Within r2SCAN+rVV10, InNiRhHg (space group F-43m) (lattice parameters set to MgRhNiIn values) is found to have a density of electronic states g(E) within roughly 0.2 eV on either side of the Fermi level of 0.571 states/eV per atom, a Fermi velocity averaged over the Fermi surface of 4.970 10⁵ m/s and a maximum atom-resolved spin moment of 0.000 Bohr magnetons.

Within DFT-LDA, CuMo3 (space group Cmmm) (lattice parameters set to V3Cu values) is found to have a density of electronic states g(E) within roughly 0.2 eV on either side of the Fermi level of 0.525 states/eV per atom and a Fermi velocity averaged over the Fermi surface of 7.476 10⁵ m/s.

CoPt (space group R-3m) (on the lattice of RhPt) was studied in DFT (PBEsol), where its density of electronic states g(E) within roughly 0.2 eV on either side of the Fermi level equals 1.068 states/eV per atom, its Fermi velocity averaged over the Fermi surface equals 3.604 10⁵ m/s, its degree of spin polarisation around E_F equals -59.34 % and its maximum atom-resolved spin moment equals 1.937 Bohr magnetons. As measured, CoPt (P4/mmm) has an ordered moment of 1.7 μB (for Co, on a powder).

Within vdW-DF-cx, In2Rh (space group I4/mcm) (remark: doubtful) is found to have a density of electronic states g(E) within roughly 0.2 eV on either side of the Fermi level of 0.528 states/eV per atom.

Al3Au2Sr (space group P6/mmm) was studied in MS-B86bl, where its density of electronic states g(E) within roughly 0.2 eV on either side of the Fermi level equals 0.343 states/eV per atom.

Ti3Sc (space group P6_3/mmc) was studied in HSE06 hybrid DFT, where its density of electronic states g(E) within roughly 0.2 eV on either side of the Fermi level equals 0.595 states/eV per atom.

Within HSE06 hybrid DFT, La3CdO (space group Pm-3m) (-1% axial strain in the [110] direction) (remark: doubtful) is found to have a density of electronic states g(E) within roughly 0.2 eV on either side of the Fermi level of 0.537 states/eV per atom.

MoTaN (space group P4/nmm) was studied in DFT-LDA, where its density of electronic states g(E) within roughly 0.2 eV on either side of the Fermi level equals 0.263 states/eV per atom.